| Compound | Symmetry | experiment | Theory | Result |
|---|---|---|---|---|
| calcium subnitride | R3̄m, No. 166 | a = 3.624, c = 19.1 Å (powder diffraction) | r2SCAN | lattice parameter a 3.590 angstrom; length of lattice vector c 19.322 angstrom |
| EuKPSe₄ | P2₁/m, No. 11 | a = 6.847, b = 6.952, c = 9.044 Å (crystal structure refinement, on the paper's own axes) | HSEsol | lattice parameter a 6.838 angstrom; lattice constant b 6.962 angstrom; length of lattice vector c 8.997 angstrom; interaxial angle β 107.19 deg |
| pyrite-type RuS2 | Pa-3 | a = 5.6 Å (pyrite, 298 K, X-ray diffraction) | HSEsol | lattice parameter a 5.557 angstrom |
| B2 GdRh | - | a = 3.443 Å (CsCl type) | RPBE | lattice parameter a 3.497 angstrom |
| orthophosphoric acid | P2₁/c, No. 14 | - | MS2 | lattice parameter a 5.892 angstrom; lattice constant b 4.825 angstrom; length of lattice vector c 12.057 angstrom; interaxial angle β 96.77 deg |
| L21 AlHfNi₂ | - | a = 6.08 Å | r2SCAN+D4 | lattice parameter a 6.030 angstrom |
| Rh₂SnV | I4/mmm, No. 139 | a = 4.062, c = 7.291 Å (diffraction) | HSEsol | lattice parameter a 4.145 angstrom; length of lattice vector c 6.910 angstrom |
| gray arsenic | - | a = 3.761, c = 10.541 Å (x-ray analysis) | r2SCAN+rVV10 | lattice parameter a 3.760 angstrom; length of lattice vector c 10.750 angstrom |
| C14 Laves phase Fe₂Nb | - | a = 4.834, c = 7.88 Å (hexagonal) | LAK | lattice parameter a 4.994 angstrom; length of lattice vector c 8.187 angstrom |
| Cs₂P₂Se₆Sn | P2₁/c, No. 14 | - | SCAN | lattice parameter a 10.198 angstrom; lattice constant b 12.998 angstrom; length of lattice vector c 11.355 angstrom; interaxial angle β 94.44 deg |
| KAg2SbS3 | P-1 | - | AM05 | lattice parameter a 6.734 angstrom; lattice constant b 9.402 angstrom; length of lattice vector c 10.914 angstrom; angle between the b and c axes 91.32 deg; interaxial angle β 92.56 deg; angle between the a and b axes 90.12 deg |
| C15 LuRh₂ | - | a = 7.412 Å (C15 Cu2Mg type) | AM05 | lattice parameter a 7.367 angstrom |